PBE run on GaZrTaO6 [P42nm, #102], at 7.5 GPa finished: calculated bandgap = 2.52 eV
HSE03 run on ThGeO4 [I41/a], +1.5% biaxial strain in the (001) plane finished: calculated bandgap = 5.64 eV
PBE run on Mn3PtAu2Sb3 [P3m1, #156], constrained to the Mn3PtNi2Sb3 lattice finished: calculated bandgap = 0.00 eV
HSE03 run on CuAlC2O6 [R-3, #148], (0001)-plane biaxial strain: +0.75% finished: calculated bandgap = 3.18 eV
PBEsol run on rock-salt ScSe [Fm-3m] finished: calculated bandgap = 0.00 eV
PBE run on MnPtNi2 [Pmm2, #25], (010)-plane biaxial strain: -2.4% finished: calculated bandgap = 0.00 eV
AM05 run on YIn2AlO6 [R3, #146] finished: calculated bandgap = 2.38 eV
HSE06@PBE run on SrCaZr2O6 [P4/mmm, #123] finished: calculated bandgap = 5.19 eV
PBE+D3(BJ) run on NbMo2TaS8 [P-6m2, #187], at 2 GPa finished: calculated bandgap = 0.00 eV
PBE0@PBE run on chalcopyrite ZnGeP2 [I-42d, #122] finished: calculated bandgap = 2.54 eV [measured: band gap = 2.05 eV (experimental pseudodirect gap quoted from Landolt-Börnstein)]
HSE06 run on GeHf5N8 [I-4, #82] finished: calculated bandgap = 2.86 eV
r2SCAN run on KLiNb2O6 [R3, #146] finished: calculated bandgap = 3.20 eV